Compound & Symmetry & Case & Theory & Remark & Result & measured \\
\hline
molybdenum vanadium rhenium sulfide Mo₂VReS₈ & Pmm2 & (010)-plane biaxial strain: +1.2% & r²SCAN+D3(BJ) & - & cell length a 3.222 angstrom; lattice parameter b 11.85 angstrom; unit-cell edge length c 5.554 angstrom; density 5.368 g/cc; nearest-neighbor distance averaged over all atoms 2.374 angstrom; shortest bond length from Mo to its first coordination sphere 2.392 angstrom & - \\
vanadium tungsten nitride VWN₂ & Pmn2₁ & (001)-plane biaxial strain: +3% & r2SCAN & - & cell length a 3.155 angstrom; lattice parameter b 5.491 angstrom; unit-cell edge length c 5.372 angstrom; density 9.378 g/cc; nearest-neighbor distance averaged over all atoms 1.939 angstrom; shortest bond length from V to its first coordination sphere 1.912 angstrom & - \\
ordered Sn₀.₂₅Ge₀.₇₅Se₀.₂₅Te₀.₇₅ & Cm & (001)-plane biaxial strain: -2% & PBE & - & cell length a 13.92 angstrom; lattice parameter b 4.147 angstrom; unit-cell edge length c 7.793 angstrom; density 6.034 g/cc; nearest-neighbor distance averaged over all atoms 2.794 angstrom; shortest bond length from Te to its first coordination sphere 2.812 angstrom & - \\
Ti₅Al₂C₃ MAX phase & - & - & PBEsol & - & cell length a 3.045 angstrom; unit-cell edge length c 48.21 angstrom; density 4.237 g/cc; nearest-neighbor distance averaged over all atoms 2.242 angstrom & a = 3.064, c = 48.23 Å (powder, X-ray diffraction) \\
InBr & Cmcm & +1% uniaxial strain along [100] & rev-vdW-DF2 & - & cell length a 4.555 angstrom; lattice parameter b 12.33 angstrom; unit-cell edge length c 4.597 angstrom; density 5.010 g/cc; nearest-neighbor distance averaged over all atoms 3.030 angstrom; shortest bond length from In to its first coordination sphere 3.030 angstrom & InBr (Cmcm): a = 4.46, b = 12.39, c = 4.73 Å (diffraction, on the paper's own axes); unstrained InBr (orthorhombic, Cmcm): density = 4.96 g/cm³ (298 K) \\
YCr3FeC & P6/mmm & - & PBE & - & cell length a 5.093 angstrom; unit-cell edge length c 6.936 angstrom & - \\
intermetallic CoPd & Cmmm & - & PBEsol & - & cell length a 5.245 angstrom; lattice parameter b 10.51 angstrom; unit-cell edge length c 3.673 angstrom; density 10.85 g/cc; nearest-neighbor distance averaged over all atoms 2.521 angstrom; shortest bond length from Co to its first coordination sphere 2.492 angstrom & - \\
Cu2CoSn & Fm-3m & - & r2SCAN & doubtful: the run may have ended in a false, metastable or unconverged electronic or spin state & cell length a 6.023 angstrom; density 9.266 g/cc; nearest-neighbor distance averaged over all atoms 2.608 angstrom; shortest bond length from Cu to its first coordination sphere 2.608 angstrom; distance from Cu to its farthest first-shell neighbor 2.608 angstrom & a = 5.98 Å (Cu2AlMn type (L21)) \\
Ag₂FBr & Amm2 & under an applied pressure of 8 GPa & PBEsol & - & cell length a 3.843 angstrom; lattice parameter b 3.636 angstrom; unit-cell edge length c 9.370 angstrom; density 7.981 g/cc; nearest-neighbor distance averaged over all atoms 2.438 angstrom & - \\
intermetallic PtCo₂Ni & P3m1 & -1.6% uniaxial strain parallel to [1-100] & PBEsol & - & cell length a 2.569 angstrom; unit-cell edge length c 8.164 angstrom; density 13.08 g/cc; nearest-neighbor distance averaged over all atoms 2.447 angstrom; shortest bond length from Ni to its first coordination sphere 2.429 angstrom; distance from Ni to its farthest first-shell neighbor 2.661 angstrom & - \\
Heusler TaRu₂Al & - & under an applied pressure of 15 GPa & PBE & - & cell length a 6.071 angstrom; density 12.17 g/cc; nearest-neighbor distance averaged over all atoms 2.629 angstrom; shortest bond length from Ta to its first coordination sphere 2.629 angstrom; distance from Ta to its farthest first-shell neighbor 2.629 angstrom; relative volume change -5.332 % & TaRu2Al (Fm-3m) at ambient pressure: a = 6.13 Å (powder X-ray diffraction) \\
lanthanum titanium ruthenium oxide La₂TiRuO₆ & P4/mmm & - & PBEsol & - & cell length a 3.946 angstrom; unit-cell edge length c 7.718 angstrom; density 7.224 g/cc; nearest-neighbor distance averaged over all atoms 2.089 angstrom & - \\
TiNbCN & P4/mmm & - & PBE & - & cell length a 3.101 angstrom; unit-cell edge length c 4.365 angstrom; density 6.598 g/cc; nearest-neighbor distance averaged over all atoms 2.183 angstrom & - \\
titanium platinum palladium silicide Ti₄PtPd₃Si₈ & Pm & - & PBE & - & cell length a 6.544 angstrom; lattice parameter b 3.644 angstrom; unit-cell edge length c 10.12 angstrom; density 6.526 g/cc; nearest-neighbor distance averaged over all atoms 2.494 angstrom; conventional unit-cell parameter β 101.1 degrees & - \\
SiSn & P3m1 & +1% biaxial strain in the (11-20) plane & PBEsol & - & cell length a 4.229 angstrom; unit-cell edge length c 10.60 angstrom; density 4.496 g/cc; nearest-neighbor distance averaged over all atoms 2.527 angstrom; shortest bond length from Si to its first coordination sphere 2.363 angstrom; distance from Si to its farthest first-shell neighbor 2.604 angstrom & - \\
GeTiO4 & Cmmm & - & PBEsol & - & cell length a 6.409 angstrom; lattice parameter b 6.440 angstrom; unit-cell edge length c 2.899 angstrom; density 5.121 g/cc; nearest-neighbor distance averaged over all atoms 1.916 angstrom & - \\
manganese monogermanide & P2₁3 & - & PBEsol & - & cell length a 4.682 angstrom; density 8.256 g/cc; nearest-neighbor distance averaged over all atoms 2.386 angstrom & a = 4.797 Å (cubic B20 (FeSi type), single crystal X-ray diffraction) \\
WMoS4 & P-6m2 & - & rev-vdW-DF2 & - & cell length a 3.169 angstrom; unit-cell edge length c 12.37 angstrom; density 6.300 g/cc; nearest-neighbor distance averaged over all atoms 2.413 angstrom & - \\
AlB₇N₆P₂ & Pm & under an applied pressure of 1.5 GPa & PBE+D3(BJ) & - & cell length a 4.322 angstrom; lattice parameter b 2.560 angstrom; unit-cell edge length c 16.18 angstrom; density 2.314 g/cc; nearest-neighbor distance averaged over all atoms 1.590 angstrom; shortest bond length from Al to its first coordination sphere 2.560 angstrom & - \\
ordered NiGe₀.₅Si₀.₅ & Pmn2₁ & -1.5% uniaxial strain parallel to [100] & PBE & - & cell length a 3.342 angstrom; lattice parameter b 5.373 angstrom; unit-cell edge length c 5.771 angstrom; density 6.989 g/cc; nearest-neighbor distance averaged over all atoms 2.324 angstrom; shortest bond length from Si to its first coordination sphere 2.279 angstrom & - \\
ordered Hf₀.₅Zr₀.₅ & P-6m2 & under an applied pressure of 3 GPa & PBEsol & - & cell length a 3.140 angstrom; unit-cell edge length c 5.027 angstrom; density 10.43 g/cc; nearest-neighbor distance averaged over all atoms 3.099 angstrom; minimum pair distance r_min around Zr sites 3.099 angstrom & - \\
InPS4 & I-4 & - & PBE & - & cell length a 5.849 angstrom; unit-cell edge length c 9.144 angstrom; density 2.910 g/cc; nearest-neighbor distance averaged over all atoms 2.137 angstrom; shortest bond length from P to its first coordination sphere 2.060 angstrom; distance from P to its farthest first-shell neighbor 2.060 angstrom & a = 5.6 Å (tetragonal), density = 3.16 g/cm³ (tetragonal) \\
CoPt2NiSi4 & Pm & - & r2SCAN & - & cell length a 5.277 angstrom; lattice parameter b 3.457 angstrom; unit-cell edge length c 5.863 angstrom; density 9.626 g/cc; nearest-neighbor distance averaged over all atoms 2.319 angstrom; conventional unit-cell parameter β 90.50 degrees & - \\
europium strontium aluminum phosphide Eu₂SrAlP₃ & Cmce & - & PBE+U & - & cell length a 18.62 angstrom; lattice parameter b 6.420 angstrom; unit-cell edge length c 12.35 angstrom & - \\
WMoRu6 & P-6m2 & +2% biaxial strain in the (0001) plane & PBEsol & - & cell length a 5.548 angstrom; unit-cell edge length c 4.262 angstrom; density 12.95 g/cc; nearest-neighbor distance averaged over all atoms 2.664 angstrom; shortest bond length from W to its first coordination sphere 2.667 angstrom; distance from W to its farthest first-shell neighbor 2.774 angstrom & - \\
sodium lithium chromium fluoride Na₂Li₃CrF₈ & R-3m & - & PBE+U & - & cell length a 6.182 angstrom; unit-cell edge length c 15.72 angstrom & - \\
intermetallic Mn₃Fe₃GaBi & P-6m2 & - & PBE & - & cell length a 5.432 angstrom; unit-cell edge length c 4.239 angstrom; density 9.367 g/cc; nearest-neighbor distance averaged over all atoms 2.532 angstrom; shortest bond length from Ga to its first coordination sphere 2.699 angstrom; distance from Ga to its farthest first-shell neighbor 2.722 angstrom & - \\
zirconium molybdenum nitride ZrMoN₂ & P-6m2 & (0001)-plane biaxial strain: +1.5% & PBEsol & - & cell length a 2.981 angstrom; unit-cell edge length c 5.763 angstrom; density 8.060 g/cc; nearest-neighbor distance averaged over all atoms 2.204 angstrom; shortest bond length from Mo to its first coordination sphere 2.162 angstrom; distance from Mo to its farthest first-shell neighbor 2.162 angstrom & - \\
sodium silver fluoride Na₃Ag₂F₅ & Immm & +1% uniaxial strain parallel to [001] & PBE & - & cell length a 3.362 angstrom; lattice parameter b 4.841 angstrom; unit-cell edge length c 17.63 angstrom; density 4.395 g/cc; nearest-neighbor distance averaged over all atoms 2.376 angstrom; shortest bond length from Na to its first coordination sphere 2.310 angstrom & - \\
Fe2CoPd2Ni & Amm2 & - & PBE & - & cell length a 3.754 angstrom; lattice parameter b 3.698 angstrom; unit-cell edge length c 11.11 angstrom; density 9.518 g/cc; nearest-neighbor distance averaged over all atoms 2.577 angstrom; shortest bond length from Fe to its first coordination sphere 2.547 angstrom & - \\
gadolinium samarium lead germanide Gd₂SmPb₃Ge₂ & Cmcm & - & PBE+U & - & cell length a 9.933 angstrom; lattice parameter b 7.969 angstrom; unit-cell edge length c 10.77 angstrom & - \\
ordered Ba₀.₂Sr₀.₈ & R-3m & - & r2SCAN & - & cell length a 4.355 angstrom; unit-cell edge length c 53.34 angstrom; density 2.774 g/cc; nearest-neighbor distance averaged over all atoms 4.311 angstrom & - \\